Computed values

Nb5Fe4Si4 (space group #87), neutral Nb-on-Fe antisite defect, 26 atoms/cell by r2SCAN → average outward relaxation of the first-neighbor shell around the defect 0.114 Å, maximum host-atom displacement Δr_max 0.205 Å
CsCl-type potassium fluoride, (110) slab, t_film = 9.0 Å by LDA → VBM depth below vacuum 5.8 eV; vs experiment: KF (Fm-3m): ionisation energy 10.44 eV (photoelectric threshold)
NbWS3Se (space group P3m1), Bi substituting for S (site 2 of 6), 1 in 24 by r2SCAN (remark: doubtful: the cell may not be fully relaxed) → DOS within ~0.4 eV of E_F 0.439 states/eV per atom
Rb2MgFeH6 (space group #164), (11-20) slab, t_film = 9.0 Å by r2SCAN → VBM depth below vacuum 2.6 eV
BaSrMgTaO6 (space group #216), neutral O vacancy, 40-atom supercell, referenced to the pure elements by r2SCAN+D3(BJ)-ATM → defect formation enthalpy ΔH_f -0.2 eV
Ga3AlSeTe5 (space group #8), (010) slab, t_film = 6.2 Å by GAM → VBM depth below vacuum 5.1 eV
Rh2In5 (space group #12), neutral In vacancy (14-fold site), Rh-rich environment, 28 atoms per supercell by HSE06 (remark: doubtful: it includes the strain energy of another functional's geometry) → defect formation enthalpy ΔH_f 0.8 eV
BaMgAl2Si (space group #44), (100) slab, t_film = 9.0 Å by SCAN+rVV10 → work function 3.1 eV
CaPd2Sb (space group Pnma) by HISS → theoretical band gap 0.0 eV
RuNi6Cu (space group #123), neutral Ru vacancy, 32-atom supercell, referenced to the pure elements by vdW-DF2 (remark: doubtful: it includes the strain energy of another functional's geometry) → defect formation enthalpy ΔH_f -0.6 eV
PtAu5Ag4 (space group #123), Cd at the Ag position (site 1 of 2), 1 in every 16 substituted by r2SCAN → DOS within ~0.4 eV of E_F 0.340 states/eV per atom
Ta4ZnGaC2 (space group #187), (11-20) slab, t_film = 7.7 Å by HISS+SOC → DOS within ~0.2 eV of E_F 0.331 states/eV per atom
IrGaO4 (space group #109) by MACE-MPA-0 (machine-learned potential) → elastic stiffness c44 78.14 GPa, Poisson's ratio from the Hill-averaged bulk and shear moduli 0.335, longitudinal sound velocity v_l (polycrystalline) 5.788 km/s, transverse wave speed c_T in a polycrystalline solid 2.886 km/s, Debye temperature Θ_D from the average sound velocity 437.3 K
copper sulfate (space group #112), (101) slab, t_film = 7.9 Å by HSEsol → theoretical band gap 3.2 eV
Ca2CdO3 (space group #164), (10-10) slab, t_film = 8.8 Å by HSE06 → nearest-neighbor distance averaged over all atoms 2.212 Å, separation of the film's two opposite outermost atomic planes 7.500 Å, shortest interatomic distance 2.119 Å
KLaFe2O6 (space group #123) by MS0 → DOS within ~0.4 eV of E_F 0.225 states/eV per atom, spin polarisation of the electronic states near the Fermi level -19.03 %, largest on-site spin moment 3.316 μB
Y4Zn2Ge2AsN7 (space group #8), closely spaced impurity pair by r2SCAN-L (remark: doubtful: it includes the strain energy of another functional's geometry) → pair association energy (negative favors association) 3.983 eV
BaGa4 (space group #139), (100) slab, t_film = 11.3 Å by r2SCAN → surface energy per unit area 0.8 J/m2
Hf2CoN2 (space group #139), (001) slab, t_film = 11.6 Å by PET-OMat-S (machine-learned potential) → surface energy per unit area 1.3 J/m2
MgCuMn3O8 (space group #12), vanadium at the Mn position (site 1 of 2), 1 in every 6 substituted by r2SCAN (remark: doubtful: it includes the strain energy of another functional's geometry) → substitution energy E_sub -1.6 eV
IrPt2Al3 (space group #69), Ge at the Al position (next to 4 Al, 2 Ir and 6 Pt), 1 in every 12 substituted by rev-vdW-DF2 (remark: doubtful: it includes the strain energy of another functional's geometry) → substitution energy E_sub 2.2 eV
V3Cu2 (space group #139), (001) slab, t_film = 13.7 Å by HSE06 (remark: doubtful: it includes the strain energy of another functional's geometry) → surface energy per unit area 2.0 J/m2
WMoS2Se2 (space group Pmn21), Ga substituting for W, 1 in 4 by r2SCAN → theoretical largest eigenvalue gap in the neighborhood of the Fermi level 0.288 eV, theoretical HOMO-LUMO gap 0.000 eV; vs experiment: WMoS2Se2 (alloy, P63/mmc): optical gap 1.74 eV (nanostructure, UV-Vis absorbance)
CsRbLa2O4 (space group #187) by PBEsol → bulk modulus 71 GPa